First-principles data

According to r²SCAN+U, ScIn2CrO6 (R3) has a volume per atom of 11.6 Å^3/atom. According to r²SCAN+rVV10, CsAuBr₂Cl₆ (P1) has a volume per atom of 31.0 Å^3/atom. According to r²SCAN, La₂Au₃Ga₄Sn (P4̄m2) has a volume per atom of 21.4 Å^3/atom. According to r²SCAN, Sc4Ni3Rh (Pmmm) has a volume per atom of 15.9 Å^3/atom. At the r²SCAN level, Ta₂Mn₃Ir (R3̄m) shows a volume per atom of 14.8 Å^3/atom. At the r²SCAN+rVV10 level, Rb₂GeSe₃ (C2/m) shows a volume per atom of 33.5 Å^3/atom. As measured, it has a volume of 33.99 Å³/atom (diffraction). At the r²SCAN level, BaCu₄P₂ (R3̄m) shows a volume per atom of 16.6 Å^3/atom. According to r²SCAN, Na9O2Br3 (P-3m1) has a volume per atom of 21.8 Å^3/atom. At the r²SCAN level, Fe5Pd (Cmmm) shows a volume per atom of 12.5 Å^3/atom. According to r²SCAN+U, Sr₄FeSnO₈ (P4/mmm) has a volume per atom of 14.1 Å^3/atom. According to r²SCAN+U, CsFePO4·6H2O (P1) has a volume per atom of 10.1 Å^3/atom. At the r²SCAN level, TaNi2Pt5 (Pbam) shows a volume per atom of 14.4 Å^3/atom. According to r²SCAN, KCuPO₄ (P2₁) has a volume per atom of 14.1 Å^3/atom. As measured, KCuPO4 (P21) has a volume of 14.19 Å³/atom (diffraction). According to r²SCAN, TaRhAu2 (I-4m2) has a volume per atom of 16.1 Å^3/atom. At the r²SCAN+rVV10 level, Na3IBr2 (Immm) shows a volume per atom of 28.1 Å^3/atom. At the r²SCAN+U+rVV10 level, EuNi(OH)2Cl2 (P3m1) shows a volume per atom of 14.7 Å^3/atom. According to r²SCAN, LaMgIn₂ (Cmcm) has a volume per atom of 27.0 Å^3/atom. According to r²SCAN+rVV10, S (P3₂21) has a volume per atom of 23.8 Å^3/atom. When S (Fddd) is measured, the volume is 26.15 Å³/atom (293 K, diffraction). According to r²SCAN, Mg3NiAl3Si2 (P-62m) has a volume per atom of 16.4 Å^3/atom. At the r²SCAN level, Ba₃InAlSn₂ (Imm2) shows a volume per atom of 37.2 Å^3/atom. At the r²SCAN+U level, BaAg₂NiF₆ (P2₁/c) shows a volume per atom of 15.3 Å^3/atom. According to r²SCAN+rVV10, RbCdCl₂F (P4/mmm) has a volume per atom of 23.9 Å^3/atom. At the r²SCAN level, SrCaAuP (F4̄3m) shows a volume per atom of 24.6 Å^3/atom. At the r²SCAN+rVV10 level, CePuBr₄ (P2/m) shows a volume per atom of 32.0 Å^3/atom.